DFT results

Compound	Space group	Case	Theory	Remark	Result	experimental value
ZrTiN2	P4/mmm	-	PBE	-	average volume per atom 11.0 Å^3/atom	-
rock-salt SnTe	Fm-3m	-3% biaxial strain in the (001) plane	PBEsol	without LO-TO splitting	ω_max(Γ) 72 cm-1	unstrained SnTe (rock salt, Fm-3m): zone-centre TO phonon 3.2 meV (4 K)
Ta4WN4Cl4	P3m1	at 2 GPa	vdW-DF-cx	-	density of states within about 0.4 eV of the Fermi energy 0.518 states/eV per atom	-
rutile SnO2	P42/mnm	-	PBEsol	-	average volume per atom 12.7 Å^3/atom	volume 11.91 Å³/atom (diffraction)
cubic CSiO4	F-43m	-	PBE0	-	theoretical band-gap energy 8.32 eV	-
rhombohedral Mg2TiGeO6	R3	-	r²SCAN	doubtful	mh* (harmonic average over directions) 4.494 m_0	-
orthorhombic TmFe2Co2C	Cmm2	-	PBE	-	formation enthalpy -0.18 eV per atom	-
orthorhombic ordered W0.25Mo0.75S2	Imm2	under uniaxial strain of -0.75% in the [100] direction	PET-OMat-S+D3(BJ) (machine-learned potential)	-	E_strain 0.631 meV/atom; longitudinal stress in uniaxial tension (+) or compression (−) -1.564 GPa	-